Simulation summary

r2SCAN+D4 predicts that the (010) surface plane of Pt$_{2}$Te (Cmcm, #63) has a workfunction of 3.86 eV.

r2SCAN gives Tb$_{2}$Rh$_{5}$P$_{2}$ (P4/mmm, #123) a G of 85 GPa and a Young's modulus of 217 GPa.

r2SCAN with independent particles and HSE06's gap, at 589 nm predicts that Cd$_{2}$TaNbO$_{6}$ (P3, #143) has a double refraction at 589 nm (if that is longer than the direct-gap wavelength) of 0.158 and a refractive index at 589 nm (for photon energies below the direct gap) of 2.21.

r2SCAN predicts that the (0001) surface plane of Re$_{2}$GeSi (P$\bar{6}$m2, #187) has a workfunction of 4.97 eV.

r2SCAN gives Ba$_{2}$SrOs$_{3}$Ir$_{3}$B$_{6}$ (Cmme, #67) a mean atomic volume of 17.7 Å3/atom.

r2SCAN+U gives CuBa2TeO6 (P-1) a bulk modulus B$_{0}$ of 97 GPa.

r2SCAN predicts that the (100) surface plane of GeSi$_{4}$C$_{5}$ (I$\bar{4}$, #82) has an E$_{surf}$ of 3.31 J m⁻².

HSE06 predicts that Nd2Zr3O9 (P-1) (remark: 4f levels left out) has a theoretical E$_{g}$ (direct) of 5.55 eV and a bandgap calculated with spin–orbit coupling (SOC) of 5.42 eV.

r2SCAN+rVV10 gives KAgSe (Cmcm, #63) a heat of formation of -0.77 eV per atom.

Boltzmann equation in PET-MAD, on a structure that the potential relaxed and DFT didn't predicts that Cu$_{2}$MgO$_{3}$ (Pmmn, #59) (temperature: 300) has a wave-like tunneling fraction of κ$_{L}$ at 300 K from the Boltzmann transport equation with a machine learning potential of 3.15 %, a four-phonon scattering fraction for heat-carrying phonons at 300 K (BTE, MLIP) of 8.1 %, a thermal-conductivity-weighted median phonon mean free path at 300 K from the BTE with a machine-learning interatomic potential of 54.1 nm, a lattice contribution to the a-axis thermal conductivity at 300 K (MLFF + BTE) of 11.32 W/mK, a MLIP-based phonon thermal conductivity in the b direction at 300 K from Boltzmann transport theory of 19.67 W/mK and a κ$_{ph}$ ∥ c (300 K, BTE, ML potential) of 10.73 W/mK.

r2SCAN predicts that the (331) surface of Mg6CBi2 (Fm-3m) has a workfunction of 3.30 eV.

HSE06 predicts that BaGa(BO$_{3}$)F$_{2}$ (P6$_{3}$/m, #176) (temperature: 300) has a lattice thermal conductivity along the c axis at 300 K (BTE, HSE06) of 1.50 W/mK.

HSE06 predicts that MgSc$_{2}$S$_{4}$ thiospinel has a theoretical bandgap of 2.61 eV. Experimentally, it has a band gap of 3.0 eV (powder, 300 K, optical).

r2SCAN predicts that K$_{5}$V$_{10}$O$_{27}$F (Pm, #6) (gap: HSE06, wavelength: 589, thickness: 500) has a theoretical Kane energy at the minimum direct band gap of 0.00 eV.

Boltzmann equation in PET-MAD, on a structure that the potential relaxed and DFT didn't gives NaTi2Pd3Bi3 (Cc) (temperature: 300) an orientationally averaged κ$_{ph}$ at T = 300 K from the BTE with MLIP force constants of 2.87 W/mK, a κ$_{L}$ along the highest-κ$_{L}$ direction (BTE, MLIP, 300 K) of 3.16 W/mK, a Boltzmann-transport lattice thermal conductivity κ$_{l}$ along the poorest-conducting direction at 300 K from a machine-learned force field of 2.70 W/mK, a MLIP-based Boltzmann-transport lattice thermal conductivity anisotropy (highest/lowest direction) at 300 K of 1.17, a mean lattice contribution to the thermal conductivity at 300 K with all elements monoisotopic (Boltzmann equation, machine-learnt potential) of 2.88 W/mK and a mean frequency-normalised phonon linewidth at 300 K from MLIP-based Boltzmann transport of 1.40 %.

r2SCAN predicts that AgCuB$_{2}$Se$_{4}$ (P222$_{1}$, #17) has a mean atomic volume of 18.0 Å3/atom.

r2SCAN predicts that KAuH$_{3}$ (I4/mmm, #139) has a clamped-ion permittivity ε$_{∞}$ computed with the r2SCAN functional of 6.89.

r2SCAN+rVV10 predicts that Li$_{12}$B$_{2}$P$_{3}$O$_{4}$(PO$_{4}$)$_{3}$ (P2$_{1}$, #4) has a magnetic moment of 0.00 μB per atom.

r2SCAN+U predicts that NiPdO$_{2}$ (Pmna, #53) has a ρ$_{calc}$ of 6.96 g/cc and an energy relative to competing phases of 93 meV per atom.

r2SCAN predicts that Ba$_{3}$ReN$_{3}$ (P6$_{3}$/m, #176) has a theoretical bandgap of 0.00 eV.

r2SCAN+rVV10 gives Ba$_{3}$LaZr$_{2}$Ti$_{2}$N$_{8}$ (Pm, #6) a mean atomic volume of 16.3 Å3/atom.

r2SCAN gives Zn$_{2}$GeS$_{4}$ (I$\bar{4}$2m, #121) (temperature: 300) a κ$_{L}$ along c at 300 K (r2SCAN-BTE) of 16.68 W/mK.

HSE06 predicts that BaZn$_{2}$O$_{3}$ (Immm, #71) has a magnetic moment of 0.00 μB per atom.

HSE06 predicts that Zr$_{6}$TaSbO$_{17}$ (Ima2, #46) has a theoretical bandgap of 4.29 eV.